crystal & symmetry & system & observed & method & remark & result \\
\hline
CuPt-ordered In$_{0.5}$Al$_{0.5}$P & R3m & ε = +2% along [0001], all other strain components zero & In0.5Al0.5P (zincblende random alloy, F-43m): smallest direct gap = 2.6 eV (film, low-temperature optical absorption) & GLLB-SC & - & calculated smallest direct gap 2.525 eV \\
Ba$_{2}$Ag$_{5}$LaSe$_{5}$S & Cm & biaxially strained by -1% in the (010) plane & - & hybrid DFT (HSE06) & - & calculated smallest direct gap 2.225 eV \\
CaMgSe$_{2}$ (calcium magnesium selenide) & P4/mmm & biaxially strained by -0.5% in the (100) plane & - & hybrid DFT (HSE06) & - & calculated smallest direct gap 2.268 eV \\
Pb$_{4}$SnSe$_{3}$Te$_{2}$ & R3m & - & - & TASK & doubtful: the cells may differ in a second way, such as a distortion that only some of them made, so their differences needn't come from the stated change & calculated smallest direct gap 1.270 eV \\
AlBN2 & Pmc21 & +0.5% biaxial strain in the (001) plane & - & DFT (r2SCAN) & - & calculated smallest direct gap 5.174 eV \\
AgSnGaF$_{6}$ (silver tin gallium fluoride) & P312 & biaxially strained by -3% in the (11$\bar{2}$0) plane & - & GLLB-SC & - & calculated smallest direct gap 5.139 eV \\
In2Al3PAs4 & I-4m2 & +2.4% shear strain between [001] and [100] & - & DFT (LDA) & - & calculated smallest direct gap 0.942 eV \\
HP-clinoenstatite MgSiO$_{3}$ & - & at 4 GPa & MgSiO3 (enstatite, Pbca) at ambient pressure: band gap = 8.8 eV (300 K, normal-incidence specular reflectance) & hybrid DFT (HSE06) & - & calculated smallest direct gap 6.954 eV \\
orthorhombic perovskite BaTiO$_{3}$ & - & - & BaTiO3 (tetragonal, P4mm): smallest direct gap = 3.13 eV (single crystal, 298 K, from k^2 extrapolation, optical absorption edge) & HISS & - & calculated smallest direct gap 4.904 eV \\
GaAlSe2 & P-6m2 & - & - & DD-RSH-CAM & - & calculated smallest direct gap 2.798 eV \\
ordered Mg$_{0.5}$Zn$_{0.5}$Se & P3m1 & - & - & LAK & - & calculated smallest direct gap 2.548 eV \\
ordered Sc$_{0.5}$Al$_{0.5}$N & R3m & uniaxially strained by +1% along [0001] & - & WC & - & calculated smallest direct gap 3.132 eV \\
InAl$_{2}$P$_{2}$N & I$\bar{4}$m2 & - & - & CAM-B3LYP & - & calculated smallest direct gap 4.026 eV \\
ordered Sn$_{0.25}$Si$_{0.75}$ & P$\bar{4}$m2 & uniaxially strained by -1.5% along [100] & - & hybrid DFT (HSE06) & - & calculated smallest direct gap 0.898 eV \\
Li-Nb-Ir-Ga compound LiNbIrGa & F$\bar{4}$3m & - & - & DFT-PBEsol & - & calculated smallest direct gap 1.205 eV \\
CsGaS2-mC16 & C2/c & - & - & DFT (LDA) & - & calculated smallest direct gap 2.877 eV \\
BaW$_{2}$Se$_{6}$ (barium tungsten selenide) & C2/m & - & - & HISS+SOC & - & calculated smallest direct gap 1.249 eV; shear modulus (Hill average) 14.96 GPa; Young's modulus (Hill average) 40.34 GPa; Poisson's ratio (Hill average) 0.348; longitudinal speed of sound in a polycrystal 3.177 km/s; transverse speed of sound in a polycrystal 1.532 km/s \\
MgCdZn$_{2}$Se$_{4}$ (magnesium cadmium zinc selenide) & R3m & - & - & r²SCAN+D3(BJ) & - & calculated smallest direct gap 1.560 eV \\
α-quartz SiO$_{2}$ & P3$_{1}$21 & - & SiO2 (P42/mnm): optical gap = 8.75 eV (single crystal, 290 K, optical absorption threshold) & DFT (LDA) & - & calculated smallest direct gap 5.917 eV \\
TlTaF6 & R-3m & - & - & GW (G₀W₀@r²SCAN) & - & calculated smallest direct gap 9.772 eV \\
InAl5Sb6 & P3m1 & - & - & M06-HF & - & calculated smallest direct gap 5.420 eV \\
Li$_{2}$TiN$_{2}$ (lithium titanium nitride) & P$\bar{3}$m1 & at the lattice parameters of Li$_{2}$HfN$_{2}$ & - & DFT-PBEsol & - & calculated smallest direct gap 1.307 eV \\
Ca4SSe3 & P4/mmm & - & - & DD-RSH-CAM & - & calculated smallest direct gap 3.774 eV \\
InGaTe3 & P21/m & - & - & DD-r²SCANH+SOC & - & calculated smallest direct gap 0.911 eV \\
MgHg$_{2}$ZnTe$_{4}$ (magnesium mercury zinc telluride) & P3m1 & at the lattice parameters of CdHg$_{2}$ZnTe$_{4}$ & - & DFT (LDA) & doubtful: the gap is so narrow that the bands may be crossed or inverted & calculated smallest direct gap 0.063 eV \\
AgAu$_{2}$TeSe$_{3}$I & Cm & uniaxially strained by -1.5% along [001] & - & hybrid DFT (HSE06) & - & calculated smallest direct gap 1.480 eV \\
ScGaCO & P6$_{3}$mc & at the lattice parameters of ScAlCO & - & hybrid DFT (HSE06) & - & calculated smallest direct gap 3.463 eV \\
KLiCu$_{2}$Br$_{4}$ (potassium lithium copper bromide) & I222 & uniaxially strained by +1% along [010] & - & HISS & - & calculated smallest direct gap 5.086 eV \\
KLi$_{2}$F$_{3}$ (potassium lithium fluoride) & I4/mmm & - & - & evGW@r²SCAN & - & calculated smallest direct gap 13.09 eV \\
KInS & P21/m & +3% biaxial strain in the (001) plane & - & r²SCAN+SOC & - & calculated smallest direct gap 1.637 eV \\
RhScBr$_{6}$ (rhodium scandium bromide) & C2 & - & - & HSE06+D3 & - & calculated smallest direct gap 3.125 eV \\
beta-GaSe & P6$_{3}$/mmc & - & smallest direct gap = 1.97 eV (powder, diffuse reflectance) & HSE06+D3 & - & calculated smallest direct gap 1.950 eV \\